Calculated properties

compound  space group  system  method  result  experimental value
SrNiSi3  Fmm2  -  DFT-PBEsol  average DOS within approximately ±0.4 eV of the Fermi level 0.304 states/eV per atom  -
CHf3N3Zr  Pm-3m  -0.8% biaxial strain in the (110) plane  DFT-HSE06  average DOS within approximately ±0.2 eV of the Fermi level 0.212 states/eV per atom; strain energy E_s 2.871 meV atom⁻¹; average of the two in-plane principal stresses (tension taken as positive) -4.950 GPa  -
alpha-O5V2  Pmmn  -1.5% biaxial strain in the (100) plane  PET-OMAD-S (machine-learned potential)  mean atomic volume 12.6 Å³/atom  unstrained O5V2 (Pmmn): volume 12.65 Å³/atom (diffraction)
CaGe4O9  C2  -0.5% biaxial strain in the (010) plane  DFT-PBEsol  lowest Γ-point phonon frequency excluding acoustic modes (imaginary reported as negative) 95.22 cm⁻¹; ⟨ε_∞⟩ 3.587; long-wavelength refractive index n_∞ averaged over polarisation directions 1.894  -